Task: estimate the r2SCAN+rVV10 result for CdP₂H₆I₂ (Imma).
Answer: magnetic moment per atom 0.00 μ_B/atom

Task: estimate the DFT-r2SCAN result for L21 Ru₂FeSi.
Answer: calculated density 9.38 g/cm3, cohesive energy (E_coh) 5.94 eV atom⁻¹ and DOS at the Fermi level 0.51 per eV per atom

Q: What does VASP (mBJ) give for 0.7-micron-thick In₂AsP with 1E15/cm³ doping?
A: The breakdown voltage is 28.2 V, the log₁₀ J_tun at breakdown is -5.42 A/cm², the electron-initiated impact ionisation threshold is 3.02 eV, the electron drift velocity at breakdown is 0.458 10⁷ cm/s and the electric field at α_p = 10⁴ cm⁻¹ is 0.359 MV/cm.

Q: What does DFT-r2SCAN give for Ag₁₁Sb(310) (Cmcm)?
A: The surface energy σ is 0.77 J/m².

Task: estimate the DFT-r2SCAN result for GdYAc₂O₆ (P2₁/c).
Answer: average volume per atom 16.3 A^3/atom

Q: What does DFT-r2SCAN give for HfPd₂Ag (I4/mmm)?
A: The average volume per atom is 16.4 A^3/atom.

Q: What does r2SCAN+rVV10 give for LiYSi(213̄1) (P6̄2m)?
A: The surface energy σ is 1.44 J/m².

Q: What does our DFT code (r2SCAN) give for the 4H polytype of SiC containing 10^19.3 Al dopant atoms/cm³ after growth at 2175 °C in a 10^−1 bar hydrogen ambient with anion share 1 (remark: hydrogen from H2 or its compound with the anion, whichever gives it the lower chemical potential)?
A: The log₁₀ of the hole density in cm⁻³ is 18.54, the acceptor binding energy is 0.160 eV and the supersaturation in energy terms is -1.24 eV.

Task: estimate the r2SCAN+U result for a neutral O vacancy in LiMnO2 (Pmmn).
Answer: change in net spin moment caused by a single vacancy 0.00 μ_B

Task: estimate the DFT-r2SCAN result for CsRh₂Sb₂ (I4/mmm).
Answer: calculated density 6.89 g/cm3, decomposition energy (negative if stable) -72 meV/atom, cohesive energy (E_coh) 3.91 eV atom⁻¹ and DOS at the Fermi level 0.30 per eV per atom

Task: estimate the DFT-PBE result for Ba₂Bi₃(112) (Immm).
Answer: work function φ 3.20 eV

Q: What does r2SCAN+rVV10 give for vacancy-ordered double perovskite thallium zirconium chloride (Fm3̄m)?
A: The calculated density is 4.85 g/cm3, the decomposition energy (negative if stable) is -81 meV/atom and the cohesive energy (E_coh) is 3.88 eV atom⁻¹.
Experiment gives it a density of 4.65 g/cm³.

Task: estimate the DFT-r2SCAN result for the (001) surface of NaHf2RuAu2 (P4/mmm) (another cut).
Answer: surface energy σ 0.76 J/m²

Task: estimate the DFT-r2SCAN result for Cs₂Cu₉Te₂Se₅ (I4mm).
Answer: average volume per atom 21.4 A^3/atom

Q: What does DFT-r2SCAN give for Cs₆LaSc(AsO₄)₄ (C2/m)?
A: The average volume per atom is 18.9 A^3/atom.

Task: estimate the r2SCAN+rVV10 result for BaZnCl4 (Pnna).
Answer: average volume per atom 27.9 A^3/atom
Experimentally, BaZnCl4 (Pbcn) has a volume of 28.37 Å³/atom (diffraction).

Q: What does RPBE give for CsCl-type PdBe(110)?
A: The RPBE ΔE_ads(*C) is 2.68 eV, the RPBE ΔE_ads(*O) is -1.10 eV and the RPBE adsorption energy of C relative to that of O is 3.78 eV.

Q: What does DFT-r2SCAN give for interstitial H in ScNiGa4 (Cmcm)?
A: The binding energy (BE) of one additional H atom is -0.60 eV, the ΔV on adding one H atom is 3.9 Å³ and the difference in total cell magnetic moment (with minus without one interstitial H atom) is 0.00 μ_B.

Q: What does VASP (PBEsol with hybrid band edges) give for Ge, doped with 10^20.02 cm⁻³ Al, grown at 700 °C?
A: The log₁₀ of the hole density in cm⁻³ is 20.02, the acceptor binding energy is 0.00694 eV, the log10(compensating charge concentration [cm^-3]) is 13.24, the base-10 logarithm of the equilibrium solubility in cm⁻³ is 20.23 and the supersaturation in energy terms is -0.115 eV.

Q: What does DFT-r2SCAN give for RaPdZn (P4/nmm)?
A: The calculated density is 7.45 g/cm3, the decomposition energy (negative if stable) is 59 meV/atom, the cohesive energy (E_coh) is 2.74 eV atom⁻¹ and the DOS at the Fermi level is 0.50 per eV per atom.

Task: estimate the r2SCAN+rVV10 result for HfGeO4 (I41/a).
Answer: incompressibility 244 GPa
Measurements on it find a bulk modulus of 242 GPa (high-pressure angle-dispersive powder X-ray diffraction).

Task: estimate the DFT-r2SCAN result for Hᵢ in YbCu₄Ag (F4̄3m).
Answer: binding energy (BE) of one additional H atom -0.12 eV, ΔV on adding one H atom 3.5 Å³ and difference in total cell magnetic moment (with minus without one interstitial H atom) 0.00 μ_B

Q: What does GW (G₀W₀@r2SCAN) give for boron subphosphide (B₆P) (R3̄m)?
A: The theoretical energy gap is 3.36 eV.
Experiment gives it a band gap of 3.35 eV.

Q: What does DFT-r2SCAN give for LuCu₂InO₄ (Pnnm)?
A: The theoretical smallest direct gap is 1.58 eV.